Computed values

ZrPdS$_4$ (space group P2/m) (+2.4% biaxial strain in the (100) plane, other dimensions held) was studied in B3LYP, where its calculated smallest valence-to-conduction band gap at the same k-point equals 1.640 eV.
Within PBEsol, BiOF (bismuth oxyfluoride) (space group Fddd) is found to have a calculated smallest valence-to-conduction band gap at the same k-point of 3.098 eV. Experimentally, BiOF (P4/nmm) has a band gap of 3.4 eV.
Within HSE06@PBE, LiAuS (space group Fddd) (+2% biaxial strain in the (100) plane) is found to have a calculated smallest valence-to-conduction band gap at the same k-point of 2.131 eV.
cubic perovskite lead metastannate (at 3 GPa) was studied in MS2, where its calculated smallest valence-to-conduction band gap at the same k-point equals 2.928 eV. Measurements on PbSnO3 (Fd-3m) at ambient pressure find a band gap of 2.8 eV (powder, UV-vis diffuse reflectance).